SCAN predicts that Hf₃Ni₃GeSi₂ (space group P-62m, No. 189) (pressurized to 12 GPa) has a calculated E_g of 0.00 eV.
DFT-LDA predicts that SnSi₂Ge₃ (space group Imm2, No. 44) has a K_0 of 74 GPa.
DFT (PBEsol) gives Cu3Mg2CdSb4 (space group P-42m) a volume of 23.9 Å³ per atom.
DFT (PBEsol) gives Zr3SiO8 (space group P2/m) a calculated E_g of 2.64 eV.
r2SCAN meta-GGA gives Ti₂TaMoSi₄ (space group Pmm2, No. 25) ((001) biaxial strain, ε = +1.5%) a volume of 15.1 Å³ per atom.
PET-OMat-S (machine-learned potential) predicts that Hf₄PtSi₃ (space group Pm, No. 6) ((001) biaxial strain, ε = +4.5%) has a total energy per atom referenced to zero strain of 50.25 meV/atom and a half-trace of the in-plane stress tensor (compression negative) of 9.415 GPa.
PET-OMat-S+D3(BJ) (machine-learned potential) predicts that In₃GaSe₃S (space group P3m1, No. 156) ((0001) biaxial strain, ε = +3%) has a volume of 28.5 Å³ per atom.
DFT-LDA gives YSc₂InN₄ (space group I-4m2, No. 119) (uniaxial [001] strain of -1%) a total energy per atom referenced to zero strain of 1.201 meV/atom and a uniaxial tensile stress (negative in compression) of -3.247 GPa.
DFT (PBE) predicts that simple cubic bismuth (space group Pm-3m, No. 221) has a volume of 35.2 Å³ per atom. When Bi (R-3m) is measured, the volume is 35.39 Å³/atom (diffraction).
MS2 predicts that wolframite-type ScTaO4 (space group P2/c) (remark: doubtful: it includes the strain energy of another functional's geometry) has an enthalpy of formation of -3.35 eV per atom.
r²SCANh predicts that SrTiO3 (space group P4mm) (at 10 GPa) has a calculated minimum direct band gap of 3.514 eV. In experiments on SrTiO3 (Pm-3m) at ambient pressure, the smallest direct gap is 3.85 eV (spectroscopic ellipsometry at room temperature).
PBE+D3(BJ) predicts that TiSnS4 (space group P-3m1) (+2.4% biaxial strain in the (0001) plane) (remark: doubtful: the gap is so narrow that the bands may be inverted) has a m_h* (harmonic average over directions) of 0.605 m0.
r²SCAN+SOC predicts that HgBe₃S₂Se₂ (space group Pmm2, No. 25) ((010) biaxial strain, ε = +2%) has a m_e* of 0.28 m0.
PW91 predicts that Co₆PtNi (space group P4/mmm, No. 123) (remark: doubtful: it includes the strain energy of another functional's geometry) has an enthalpy of formation of 0.01 eV per atom.
DFT (PBEsol) gives PbSnSeTe (space group R3m, No. 160) a lowest q = 0 optical phonon frequency ν_opt (minus sign if imaginary) of 41.50 cm⁻¹.
r2SCAN meta-GGA predicts that ordered Hf₀.₂₅Ti₀.₇₅O₂ (space group Pmmm, No. 47) (uniaxial [010] strain of +0.8%) has a volume of 11.0 Å³ per atom.
AM05 gives TiSi₃O₈ (space group P3m1, No. 156) (lattice fixed to that of GeSi₃O₈) a calculated E_g of 4.49 eV.
DFT (PBEsol) predicts that ordered In₀.₅Al₀.₅Sb (space group Cm, No. 8) (ε = +2% along [001], all other strain components zero) has a m_h* (harmonic average over directions) of 0.070 m0, a total energy per atom referenced to zero strain of 2.971 meV/atom and a uniaxial tensile stress (negative in compression) of 1.489 GPa.
DFT (PBE) gives In6GaSb7 (space group R3m) (+1.6% biaxial strain in the (0001) plane, other dimensions held) a total energy per atom referenced to zero strain of 4.954 meV/atom and a half-trace of the in-plane stress tensor (compression negative) of 1.342 GPa.
DFT (PBEsol) predicts that an atomically thin sheet of W₂MoTe₂SSe₃ (both in-plane lattice constants changed by +0.75%) (remark: doubtful) has a valence band maximum below the vacuum level of 5.05 eV.
PET-OMat-S (machine-learned potential) predicts that Pb₃Sn₃S₅Se (space group Cm, No. 8) ((001) biaxial strain, ε = -3%) (remark: doubtful: the cells may differ in a second way, such as a distortion that only some of them made, so their differences needn't come from the stated change) has a total energy per atom referenced to zero strain of 8.926 meV/atom.
r2SCAN meta-GGA predicts that PbSi4 (space group R3m) has a DOS near E_F (about ±0.2 eV) of 0.105 states/eV per atom.
DFT (PBEsol) predicts that MgCdCu₄O₆ (space group Cm, No. 8) (remark: doubtful) has a volume of 12.1 Å³ per atom.
DFT (PBEsol) gives Cs₆NiCdO₂ (space group P-6m2, No. 187) (remark: doubtful: it includes the strain energy of another functional's geometry) an enthalpy of formation of -0.31 eV per atom.